DFT results

## potassium thallium bismuth fluoride (KTlBiF₆) [Pc, No. 7]
r2SCAN results
formation energy: -2.52 eV per atom

## (110)-oriented Sn₃Pb₅TiRb₂Cs₁₀S₄ surface [P1̄, No. 2]
r2SCAN+rVV10 results
ionization energy: 2.22 eV

## NaRaP [P63/mmc]
r2SCAN results
formation energy: -0.83 eV per atom

## YCrO₃ (yttrium chromite) [Pnma, No. 62]
r2SCAN+U results
largest atomic moment: 2.38 μB
magnetisation: 0.00 T
lead of parallel spins over the best other order: -25 meV per magnetic atom
experiment: ordered moment = 2.45 μB (for Cr, at 12 K, by neutron diffraction, on a powder)

## C₁₅H₇N₅Se [P2₁, No. 4]
r2SCAN+D4 results
density: 1.88 g/cm³
energy above competing phases: 285 meV/atom

## chromium niobium tungsten oxide (Cr₅Nb₂W₂O₁₈) [P4̄2₁m, No. 113]
r2SCAN+U results
density: 6.34 g/cm³
energy above competing phases: 6 meV/atom

## Ti₅CrIn₂ intermetallic [I4/mcm, No. 140], (211) surface
r2SCAN results
surface energy: 1.59 J/m²

## ZnSnN₂ (zinc tin nitride) [P3m1, No. 156]
r2SCAN+rVV10 results
magnetic moment: 0.00 μB per atom